Computed values

FrO₂Pt (Cmcm, #63) by r2SCAN meta-GGA → E_f -1.0 eV/atom
Cs₄K₂Rb₂S₃Se (Fmm2, #42) by AM05 (remark: doubtful: it includes the strain energy of another functional's geometry) → E_f -1.0 eV/atom
Al₄CaNi₂Sc (Amm2, #38) by DFT (PBEsol) → E_f -0.5 eV/atom
As₄In₅Sb (R3m, #160) by optB86b-vdW (remark: doubtful: it includes the strain energy of another functional's geometry) → E_f -0.1 eV/atom
CuTe₂Y (R3m, #160) by DFT (PBEsol) → E_f -0.6 eV/atom
Se₅Sn₂TeZr (Cm, #8) by HSE06+D3(BJ) (remark: doubtful: it includes the strain energy of another functional's geometry) → E_f -0.7 eV/atom
SiTi (P6₃/mmc, #194) by vdW-DF-C09 → E_f -0.6 eV/atom; vs measured: SiTi (Pnma): formation enthalpy -143 kJ/mol (mass spectrometry)
FLaLuNSe (C2/m, #12) by PET-MAD-S 1.6 (machine-learned potential) → E_f -2.6 eV/atom
CN₂Nb₃ (Ima2, #46) by BEEF-vdW (remark: doubtful: it includes the strain energy of another functional's geometry) → E_f -0.8 eV/atom
BaPdAlSi2 (I-4m2) by r2SCAN meta-GGA → E_f -0.5 eV/atom
Al₄NbRu₅ (P4/mmm, #123) by HSE06 hybrid DFT (remark: doubtful: it includes the strain energy of another functional's geometry) → E_f -0.8 eV/atom
Ga₂HfW₅ (P4̄m2, #115) by r2SCAN meta-GGA → E_f 0.0 eV/atom
AlMo₄ (I4/m, #87) by PET-MAD-S 1.6 (machine-learned potential) → E_f -0.2 eV/atom
BaMgSr (F4̄3m, #216) by r2SCAN meta-GGA → E_f 0.1 eV/atom
Be₃Se₂Te₃Zn₂ (R3m, #160) by PET-OMat-S (machine-learned potential) → E_f -0.5 eV/atom
MgO₆SiY₂ (R3̄, #148) by rev-vdW-DF2 (remark: doubtful: it includes the strain energy of another functional's geometry) → E_f -3.4 eV/atom